Pt4AgZnIn2 (P4/mmm) by PBE -> volume 16.8 Å^3/atom
Ca3Hg2 (P4/mbm) by AM05 -> volume 27.8 Å^3/atom
GaAs by PBEsol+D3 -> volume 22.8 Å^3/atom [lab value: volume 22.59 Å³/atom (diffraction)]
VCoNiSi6 (I4mm) by MACE-MPA-0 (machine-learned potential) -> volume 13.9 Å^3/atom